Calculated properties

crystal  symmetry  case  theory  remark  highest-frequency Γ mode without LO–TO splitting [cm⁻¹]  observed
Fe<sub>3</sub>Co<sub>2</sub>Ni  Cmmm, No. 65  -  PET-OMat-S (machine-learned potential)  without LO-TO splitting  273  -
SnSi3  P3m1  +1.2% uniaxial strain along [1-100]  GFN1-xTB (tight binding)  without LO-TO splitting  446  -
HfZrS<sub>2</sub>Se<sub>2</sub>  P-3m1, No. 164  +3% [1-100] uniaxial strain  MACE-MPA-0+D3(BJ) (machine-learned potential)  without LO-TO splitting  305  -
LaSc<sub>2</sub>S<sub>4</sub>Br  P4/mmm, No. 123  -  DFT-PBEsol  without LO-TO splitting  314  -
SnGeSi2S8  P3  -  MACE-MPA-0 (machine-learned potential)  without LO-TO splitting  441  -
CdZnSeTe  P3m1, No. 156  (0001) biaxial strain, ε = -1%  PET-OMat-S (machine-learned potential)  without LO-TO splitting  171  -
hafnium(IV) telluride  P-3m1, No. 164  -  optB88-vdW  without LO-TO splitting  165  -
MoAl<sub>2</sub>  P4/mmm, No. 123  (001) biaxial strain, ε = +0.75%  DFT-PBE  without LO-TO splitting  361  -
Li<sub>2</sub>AgSb  Cmcm, No. 63  (001) biaxial strain, ε = +2.4%  DFT-PBE  without LO-TO splitting  320  -
Ge3C5  P-43m  -  SevenNet-0 (machine-learned potential)  without LO-TO splitting  925  -
ScNbB<sub>4</sub>  P6/mmm, No. 191  -  WC  without LO-TO splitting  847  -
rocksalt indium mononitride  -  -  PET-MAD-S 1.6 (machine-learned potential)  without LO-TO splitting  285  InN (F-43m): highest zone-centre phonon = 457 cm⁻¹ (film, Raman scattering)
Sn2Cu  Fm-3m  -  PBE+D3(BJ)  without LO-TO splitting  136  -
MnNiAgGe  F-43m  -  PET-OMat-S (machine-learned potential)  without LO-TO splitting  194  -
Mg<sub>5</sub>S<sub>2</sub>Se<sub>2</sub>Te  R3m, No. 160  -  PET-OMat-S+D3(BJ) (machine-learned potential)  without LO-TO splitting  380  -
γ-TiCu  P4/nmm, No. 129  pressurized to 2 GPa  PET-OMAD-S (machine-learned potential)  without LO-TO splitting  310  -